First-principles data

According to GGA-PBEsol, a 2D form of Hf1 Pt1 Se2 Te2 (in-plane εxx = εyy = +1.5%) (remark: doubtful) has a conduction band minimum below the vacuum level of 4.7 eV.

At the LDA level, half-Heusler ZrCoBi (uniaxial [110] strain of +1.5%, laterally clamped) shows a calculated band gap of 1.0 eV.

According to GGA-PBE, orthorhombic Mg2 Se1 Te3 Zn2 (Pmm2) (+1.8% [001]/[010] shear strain) has a nearest-neighbor distance averaged over all atoms of 2.629 Å, a d_min(Se–first shell) of 2.576 Å and a longest Se–neighbour distance in the first coordination sphere of 2.601 Å.

At the SevenNet-l3i5 (machine-learned potential) level, tetragonal Cs₂CrCl₄ (cesium tetrachlorochromate(II)) (I4/mmm) (biaxially strained by +2% in the (001) plane) shows an E_strain of 2.619 meV atom⁻¹ and an average in-plane normal stress (+ tensile, − compressive) of 0.637 GPa.

At the LAK level, trigonal C4 Ge4 Pb3 Si5 (P3m1) (P = 5 GPa) shows a DOS near EF (about ±0.4 eV) of 0.145 states/eV per atom.

At the PBE+D3(BJ) level, GaN (gallium(III) nitride) (starting from the wurtzite structure) shows a relative energy E_rel (reference: P63mc structure) of -269.5 meV atom⁻¹.

According to GFN1-xTB (tight binding), trigonal C3 Ge1 Si3 Sn1 (P3m1) (biaxially strained by +1% in the (0001) plane) has a DOS near EF (about ±0.4 eV) of 0.116 states/eV per atom, an E_strain of 3.140 meV atom⁻¹ and an average in-plane normal stress (+ tensile, − compressive) of 3.505 GPa.

According to GGA-PBEsol, Ti2Au3In3 (Amm2) (at 4.5 GPa) has a DOS near EF (about ±0.2 eV) of 0.635 states/eV per atom.

At the GGA-PBEsol level, rhombohedral In1 Ni2 O6 P1 (R3) shows a heat of formation of -1.3 eV atom⁻¹.

At the PET-OMAD-S (machine-learned potential) level, monoclinic Al1 Ga5 N6 (Cm) shows a heat of formation of -0.8 eV atom⁻¹.

According to GGA-PBEsol, orthorhombic Ge1 Mg1 O4 Zn1 (Imma) ([100] axis strained uniaxially by +1%) has a cell length a of 5.933 Å, a lattice constant b of 5.897 Å, a cell parameter along the c axis of 8.510 Å, a mass per unit volume of 5.049 g cm⁻³, a nearest-neighbor distance averaged over all atoms of 1.940 Å and a d_min(O–first shell) of 1.868 Å.

At the r²SCAN level, monoclinic Ir1 Ni3 Si4 (Pm) shows a volume per atom of 13 Å³/atom.

According to PBE+D4, trigonal ordered Mg₀.₇₅Zn₀.₂₅O (P3m1) (biaxially strained by +3% in the (11-20) plane) has an electron effective mass of 0.30 m_e.

At the r²SCAN level, thorutite (thorium titanate) ([001] axis strained uniaxially by +3%) shows a lowest zone-center optical phonon frequency (negative if imaginary) of 112.5 1/cm.

At the GGA-PBEsol level, 8H-zinc(II) sulfide (biaxially strained by +1% in the (0001) plane) shows an orientationally averaged effective hole mass (harmonic average) of 0.361 m_e, an E_strain of 1.654 meV atom⁻¹ and an average in-plane normal stress (+ tensile, − compressive) of 1.534 GPa. As measured, unstrained ZnS (wurtzite, P63mc) has a hole mass of 0.6 m_e.

According to GGA-PBEsol, trigonal Mg1 Mn1 Te2 (P3m1) (fixed MgZnTe₂ cell) (remark: without LO-TO splitting) has a maximum zone-center phonon frequency (no LO-TO splitting) of 268 1/cm.

According to LDA, hexagonal ordered In₀.₅Ga₀.₅Se (P-6m2) has a calculated Eg^dir of 0.356 eV.

According to GGA-PBE, orthorhombic Fe2 Rb1 S3 (Cmcm) ([100] axis strained uniaxially by -0.8%) has a cell length a of 9.104 Å, a lattice constant b of 11.62 Å, a cell parameter along the c axis of 5.177 Å, a mass per unit volume of 3.557 g cm⁻³, a nearest-neighbor distance averaged over all atoms of 2.356 Å and a d_min(S–first shell) of 2.133 Å. Experiment gives Fe2 Rb1 S3 (Cmcm) a = 9.22, b = 11.243, c = 5.445 Å (diffraction, on the paper's own axes).

At the PW91 level, Mg2AsCl (R3m) shows a heat of formation of -0.9 eV atom⁻¹.

At the SevenNet-l3i5 (machine-learned potential) level, tetragonal Cd1 F4 Pb1 (P4/mmm) (uniaxial [110] strain of +3%, laterally clamped) shows an E_strain of 5.444 meV atom⁻¹ and a tension-positive uniaxial stress of 3.668 GPa.

At the GW (G0W0@PBEsol) level, tetragonal ordered Zr₀.₂₅Ti₀.₇₅O₂ (P-4m2) shows a calculated band gap of 3.7 eV.

According to revPBE, SrSnSi2 (P4/mmm) (at 0.5 GPa) has a volume per atom of 23 Å³/atom.

According to PET-OMat-S+D3(BJ) (machine-learned potential), tetragonal Hg2 Se3 Zn1 (I-4m2) has a lowest zone-center optical phonon frequency (negative if imaginary) of 19.01 1/cm.

According to PBE0@PBE, monoclinic Al2 As5 Ga4 P1 (Cm) ((100) plane strained biaxially by +3%, remaining dimensions unchanged) has a calculated Eg^dir of 1.790 eV.